{"formula": "Li2NiCl4", "sg": "Cmmm", "xc": "r2SCAN+U", "calculated smallest valence-to-conduction band separation at the same k-point [eV]": 3.48}
{"formula": "Ra3Cd2O3S2", "sg": "R3m, no. 160", "xc": "HSE", "calculated smallest valence-to-conduction band separation at the same k-point [eV]": 2.90}
{"formula": "LaIrH6 (lanthanum iridium hydride)", "sg": "R-3m, no. 166", "xc": "HSE", "calculated smallest valence-to-conduction band separation at the same k-point [eV]": 3.30, "calculated band gap with SOC [eV]": 3.14}
{"formula": "rock salt LiCl", "sg": "Fm-3m, no. 225", "xc": "HSE", "calculated smallest valence-to-conduction band separation at the same k-point [eV]": 7.78, "mass density [g/cm3]": 2.11, "lab value": "band gap = 9.4 eV, density = 2.07 g/cm³ (theoretical density)"}
{"formula": "KLuMo2O8", "sg": "P-3m1", "xc": "HSE", "calculated smallest valence-to-conduction band separation at the same k-point [eV]": 5.56}
{"formula": "LiCuIn2Te4", "sg": "I-4", "xc": "r2SCAN+rVV10", "calculated smallest valence-to-conduction band separation at the same k-point [eV]": 1.05}
{"formula": "ZnCl2 (zinc chloride)", "sg": "R-3m, no. 166", "xc": "HSE", "calculated smallest valence-to-conduction band separation at the same k-point [eV]": 5.90}
{"formula": "NaSrAs", "sg": "P-62m", "xc": "r²SCAN", "calculated smallest valence-to-conduction band separation at the same k-point [eV]": 1.46}
{"formula": "Ba2CdAs2 (barium cadmium arsenide)", "sg": "Ibam, no. 72", "xc": "HSE", "calculated smallest valence-to-conduction band separation at the same k-point [eV]": 1.42}
{"formula": "LuTaO4 (lutetium tantalum oxide)", "sg": "Pnc2, no. 30", "xc": "r2SCANh", "calculated smallest valence-to-conduction band separation at the same k-point [eV]": 5.18, "mass density [g/cm3]": 9.39, "energy relative to competing phases [meV/atom]": 41, "lab value": "LuTaO4 (phase not stated): density = 9.75 g/cm³"}
{"formula": "MnTeO3", "sg": "Cc, no. 9", "xc": "r2SCAN+U", "calculated smallest valence-to-conduction band separation at the same k-point [eV]": 2.58}
{"formula": "Rb3YCl6 (rubidium yttrium chloride)", "sg": "R-3c, no. 167", "xc": "HSE", "calculated smallest valence-to-conduction band separation at the same k-point [eV]": 6.65, "mass density [g/cm3]": 2.56, "energy relative to competing phases [meV/atom]": -22}
{"formula": "Gd3CuSiS7", "sg": "P6_3, no. 173", "xc": "r²SCAN", "calculated smallest valence-to-conduction band separation at the same k-point [eV]": 2.13}
{"formula": "Tl2NiF6 (thallium nickel fluoride)", "sg": "Fm-3m, no. 225", "xc": "HSE", "calculated smallest valence-to-conduction band separation at the same k-point [eV]": 2.28}
{"formula": "NaMnF4 (sodium manganese fluoride)", "sg": "P2_1/c, no. 14", "xc": "r2SCAN+U+rVV10", "calculated smallest valence-to-conduction band separation at the same k-point [eV]": 2.19}
{"formula": "Cs2CaEuCl6 (cesium calcium europium chloride)", "sg": "Fm-3m, no. 225", "xc": "r2SCAN+rVV10", "calculated smallest valence-to-conduction band separation at the same k-point [eV]": 1.43}
{"formula": "wurtzite MgS", "sg": "P63mc", "xc": "GGA-PBE", "calculated smallest valence-to-conduction band separation at the same k-point [eV]": 3.38}
{"formula": "Na3RhH4 (sodium rhodium hydride)", "sg": "Cmcm, no. 63", "xc": "HSE", "calculated smallest valence-to-conduction band separation at the same k-point [eV]": 1.56}
{"formula": "Cs3Tl2Cl5 (cesium thallium chloride)", "sg": "P4/mmm, no. 123", "xc": "HSE", "calculated smallest valence-to-conduction band separation at the same k-point [eV]": 4.02}
{"formula": "half-Heusler LuNiSb", "sg": "F-43m", "xc": "HSE", "calculated smallest valence-to-conduction band separation at the same k-point [eV]": 1.48}
{"formula": "CsCu3O2 (cesium copper oxide)", "sg": "P-3m1, no. 164", "xc": "HSE", "calculated smallest valence-to-conduction band separation at the same k-point [eV]": 2.97, "mass density [g/cm3]": 4.37, "energy relative to competing phases [meV/atom]": -27}
{"formula": "CaB2C6", "sg": "Fmm2, no. 42", "xc": "HSE", "calculated smallest valence-to-conduction band separation at the same k-point [eV]": 1.02}
{"formula": "Ga3Al2As5 (gallium aluminum arsenide)", "sg": "Cm, no. 8", "xc": "HSE", "calculated smallest valence-to-conduction band separation at the same k-point [eV]": 1.92, "lab value": "Al0.40Ga0.60As (alloy, F-43m): band gap = 1.92 eV (film, 296 K, band-edge photoluminescence peak energy, composition by AES)"}
{"formula": "ThGeOS2", "sg": "P4/nmm, no. 129", "xc": "HSE", "calculated smallest valence-to-conduction band separation at the same k-point [eV]": 0.92}
{"formula": "K2HfF6 (potassium hafnium fluoride)", "sg": "P4/mnc, no. 128", "xc": "HSE", "calculated smallest valence-to-conduction band separation at the same k-point [eV]": 9.51}
{"formula": "TlAuI4 (thallium gold iodide)", "sg": "C2/c, no. 15", "xc": "HSE", "calculated smallest valence-to-conduction band separation at the same k-point [eV]": 1.55}
{"formula": "Rb2NbVCl6 (rubidium niobium vanadium chloride)", "sg": "P-3m1, no. 164", "xc": "r2SCAN+U+rVV10", "calculated smallest valence-to-conduction band separation at the same k-point [eV]": 1.96}
{"formula": "Ra2SI2", "sg": "P-3m1, no. 164", "xc": "HSE", "calculated smallest valence-to-conduction band separation at the same k-point [eV]": 4.11}
{"formula": "K2LiAs (potassium lithium arsenide)", "sg": "Cmcm, no. 63", "xc": "HSE", "calculated smallest valence-to-conduction band separation at the same k-point [eV]": 1.52}
{"formula": "Ba2Sn", "sg": "Pnma", "xc": "HSE", "calculated smallest valence-to-conduction band separation at the same k-point [eV]": 0.38}
{"formula": "Li3AuO3 (lithium gold oxide)", "sg": "P4_2/mnm, no. 136", "xc": "HSE", "calculated smallest valence-to-conduction band separation at the same k-point [eV]": 3.82}
{"formula": "naquite (FeSi)", "case": "spin-unpolarized", "xc": "r²SCAN", "calculated smallest valence-to-conduction band separation at the same k-point [eV]": 0.34, "lab value": "FeSi (cubic FeSi (B20), P213): smallest direct gap = 0.07 eV (single crystal, 7 K, spectroscopic ellipsometry)"}